Simulation summary

SevenNet-0 (machine-learned potential) gives Al_Ge (site 2 of 4) in titanium tungsten germanide Ti9WGe6 in Amm2, No. 38 (site fraction 1/12) an energy of substitution of 1.0 eV.

LDA predicts that the (010) surface of SnGeS2 in Cm (3.9 Å film) has an ionization potential (IP) of 5.0 eV.

GGA-PBEsol gives v_Ga^× (site 1 of 2) in indium gallium aluminum nitride InGa2Al3N6 in P3m1, No. 156 (36-atom simulation cell) an average outward displacement of the defect's nearest neighbors of 0.205 Å and a maximum host-atom displacement Δr_max of 0.300 Å.

GGA-PBE predicts that a (0001)-oriented hcp elemental iron surface (15.4 Å thin film) (remark: doubtful) has an electronic density of states near the Fermi level (within about 0.2 eV) of 1.415 states/eV per atom.

r2SCAN+D3(BJ) gives an ultrathin sheet of Mo2ReS3Se3 in Cm, No. 8 (1 ML) (remark: doubtful) a WF of 4.2 eV.

GGA-PBEsol gives the strontium europium silicide SrEuSi4 in I-4m2, No. 119 a volume per atom of 21 Å³/atom.

HSE06@PBE gives TaNbO5 in Pmc21 a calculated bandgap of 4.6 eV.

GGA-PBEsol predicts that the (11-20) face of scandium aluminum phosphide ScAl2P3 in P-6m2, No. 187 (7.2 Å thin film) has a surface energy per unit area of 1.1 J/m².

MS2 predicts that Sr2HfTiO6 in I4/m (remark: doubtful) has an average electron effective mass of 0.78 m0.

LDA (VWN) predicts that an ultrathin sheet of 1T-niobium(IV) sulfide (2 ML) has a calculated bandgap of 0.0 eV. Experimentally, bulk NbS2 (phase not stated) has a band gap of 0 eV (a metal, no gap).

PBE+D3(BJ) predicts that NiCrO4 in C2/m has a volume per atom of 10 Å³/atom. As measured, NiCrO4 (Cmcm) has a volume of 11.57 Å³/atom (diffraction).

r²SCAN predicts that Sn2PbGeSi4O16 in Cm has an orientationally averaged effective hole mass (harmonic average) of 1.571 m0 and an enthalpy of mixing ΔH_mix from the Pm end members SnGeSi2O8 and SnPbSi2O8 of 8.458 meV/atom.